Simulation summary

| compound | symmetry | theory | result | experiment |
|---|---|---|---|---|
| lithiomarsturite (LiCa2Mn2Si5O14(OH)) | - | r2SCAN+U | bulk modulus 101 GPa | - |
| monoclinic NH4HCO2 | Pc | r2SCAN+rVV10 | formation energy -0.75 eV per atom | formation enthalpy -567.5 kJ/mol (quoted from a thermochemical compilation) |
| ZnSiF6 | R-3 | r²SCAN | formation energy -3.12 eV per atom | - |
| orthorhombic GdOsB4 | Pbam | r²SCAN | electrons per atom (filled shells, Gd 5d) 2.1; band centre from the Fermi level (filled shells, Gd 5d) -4.52 eV; electrons per atom (filled shells, Gd 4f) 7.1; band centre from the Fermi level (filled shells, Gd 4f) -4.61 eV; electrons per atom (filled shells, Os 5d) 6.7; band centre from the Fermi level (filled shells, Os 5d) -3.66 eV | - |
| orthorhombic TlBr | - | r2SCAN + SOC | valence spin splitting 0.00 meV; valence spin splitting coefficient α 0.00 eV Å; conduction spin splitting 0.00 meV; conduction spin splitting coefficient α 0.00 eV Å | - |
| monoclinic Li2EuGeSe2S2 | C2 | r²SCAN | field gradient Vzz (Li) 0.183 ×10²¹ V/m²; field gradient's asymmetry (Li) 0.05; quadrupole coupling size (Li) 0.177 MHz; highest NQR line (Li) 0.089 MHz; field gradient Vzz (Eu) -2.93 ×10²¹ V/m²; field gradient's asymmetry (Eu) 0.57 | - |
| Ag5S | Cmmm | r²SCAN | plasma frequency 4.84 eV; rms Fermi velocity 8.82 ×10⁵ m/s; resistivity times mean free path 19.4 ×10⁻¹⁶ Ω m²; lowest plasma frequency 4.29 eV; highest plasma frequency 5.57 eV; resistivity times mean free path along best axis 14.8 ×10⁻¹⁶ Ω m² | - |
| Tl3NbSe3S | R3m | HSE06 | calculated band gap 2.50 eV | - |